1. La2AgCuSi2 [P-6m2, No. 187], +1.6% uniaxial strain along [0001]: rSCAN density of states within about 0.2 eV of the Fermi level 0.601 states/eV per atom
2. NaAgO [F-43m]: DFT-r2SCAN volume 15 Å³/atom; vs measured: NaAgO (I-4m2): volume 17.37 Å³/atom (diffraction)
3. WSSe, free-standing 2D crystal, -2% biaxial strain in its plane: DFT-PBE calculated smallest direct gap 1.994 eV
4. PbSi7 [Pm]: DFT-r2SCAN bulk modulus 82 GPa
5. LiBr2F [P4/mmm, No. 123]: WC (remark: doubtful: the cell is unstable against strain in DFT) elastic constant C11 58.29 GPa, elastic constant C12 -10.77 GPa, elastic constant C13 11.47 GPa, elastic constant C33 113.8 GPa, elastic constant C44 -10.47 GPa
6. boron nitride, free-standing 2D crystal: DFT-PBE ionization energy 5.8 eV
7. SnSi3Ge4 [Cm, No. 8]: CHGNet 0.3.0 (machine-learned potential) volume 24 Å³/atom
8. rock-salt niobium(IV) carbide: DFT (LDA) energy of formation -0.6 eV/atom; vs measured: formation enthalpy -33.2 kcal/mol (298 K)
9. hafnium titanate [Pmmm, No. 47], +2.25% shear strain between [001] and [100]: DFT-PBEsol energy relative to the unstrained cell 1.841 meV/atom, shear stress 2.295 GPa
10. Sn2Si3C5 [Cm, No. 8], -2.4% uniaxial strain along [010]: MACE-MPA-0 (machine-learned potential) energy relative to the unstrained cell 6.547 meV/atom, uniaxial stress, positive in tension -7.012 GPa
11. Nb3V3GaGe [R3, No. 146]: DFT-PBEsol density 7.964 g/cm³, mean distance to the nearest neighbour 2.500 Å, lattice constant a 6.968 Å, lattice constant c 8.538 Å, mean distance from the Nb site to its 14 nearest neighbours 2.867 Å
12. Hf2ZrTi3N6 [Cm]: MACE-MPA-0 (machine-learned potential) energy of formation -1.8 eV/atom
13. KCdCO3F [P-6m2, No. 187]: DFT (LDA) volume 13 Å³/atom; vs measured: volume 14.44 Å³/atom (293 K, diffraction)
14. K2HgAs [P63/mmc, No. 194], -1% biaxial strain in the (10-10) plane: DFT-PBEsol density of states within about 0.2 eV of the Fermi level 0.672 states/eV per atom, energy relative to the unstrained cell 0.698 meV/atom, mean in-plane stress, positive in tension -0.149 GPa
15. RhNiAl2 [P4/mmm, No. 123]: MACE-MPA-0 (machine-learned potential) volume 13 Å³/atom
16. VMo2CrN4 [P-6m2, No. 187], +5.4% shear strain between [11-20] and [0001]: DFT-PBEsol calculated band gap 0.0 eV
17. rock-salt ScN [Fm-3m], +3.6% biaxial strain in the (001) plane: DFT-PBE volume 12 Å³/atom; vs measured: unstrained ScN (Fm-3m): volume 11.46 Å³/atom (diffraction)
18. LiAuO [Fddd, No. 70], at 10 GPa: DFT-r2SCAN volume 12 Å³/atom
19. MgY2NiAu [Cmmm, No. 65]: PET-OMat-S (machine-learned potential) shear modulus (Hill average) 24.52 GPa, Young's modulus (Hill average) 65.80 GPa, Poisson's ratio (Hill average) 0.342, longitudinal speed of sound in a polycrystal 3.849 km/s, transverse speed of sound in a polycrystal 1.887 km/s, elastic Debye temperature 224.9 K
20. B2 cesium chloride, +0.5% biaxial strain in the (111) plane: SevenNet-0 (machine-learned potential) volume 37 Å³/atom; vs measured: unstrained CsCl (Pm-3m): volume 35.04 Å³/atom (diffraction)
21. LaMg2Ge2 [P-3m1, No. 164]: RPBE density of states within about 0.2 eV of the Fermi level 0.541 states/eV per atom
22. MgZnO2 [R3m, No. 160], +2.4% biaxial strain in the (0001) plane, other dimensions held: DFT (LDA) calculated band gap 1.8 eV; vs measured: Mg0.5Zn0.5O (alloy): band gap 4.5 eV (film)
23. CdHgS2 [P-4m2, No. 115]: MACE-MPA-0+D3(BJ) (machine-learned potential) energy relative to the R3m order 0.357 meV/atom
24. In2GeSiO7 [Cm, No. 8], +1.6% biaxial strain in the (100) plane: SevenNet-0 (machine-learned potential) volume 13 Å³/atom
25. Mo6PtAl [Pm-3, No. 200], -0.8% biaxial strain in the (110) plane: DFT-PBEsol (remark: doubtful) density of states within about 0.2 eV of the Fermi level 0.602 states/eV per atom
26. MoRe3S4Te4 [R3m], -3% biaxial strain in the (0001) plane: SevenNet-l3i5 (machine-learned potential) energy relative to the unstrained cell 9.415 meV/atom, mean in-plane stress, positive in tension -2.387 GPa
27. CrRuAs2 [Pmc21]: MACE-MPA-0 (machine-learned potential) energy of formation -0.2 eV/atom
28. CoTa2O6 [C2/m], -2.4% biaxial strain in the (001) plane, other dimensions held: DFT-PBEsol largest spin moment on one atom 2.578 μB, energy relative to the unstrained cell 15.26 meV/atom, mean in-plane stress, positive in tension -8.286 GPa
29. Zr3NbC4 [Pm-3m, No. 221]: PET-OMat-S (machine-learned potential) bulk modulus 231 GPa
30. MgGeO2 [P4mm, No. 99], at 6 GPa: rev-vdW-DF2 calculated smallest direct gap 1.823 eV
31. SnGeSi2O8 [Pmmm, No. 47], +3% biaxial strain in the (001) plane, other dimensions held: DFT-PBEsol mean electron mass 0.24 m_e
32. In4NPAs2 [I-4, No. 82]: GFN1-xTB (tight binding) elastic constant C44 21.87 GPa, Poisson's ratio (Hill average) 0.364, Vickers hardness (empirical estimate) 2.719 GPa, longitudinal speed of sound in a polycrystal 3.876 km/s, transverse speed of sound in a polycrystal 1.791 km/s, elastic Debye temperature 207.7 K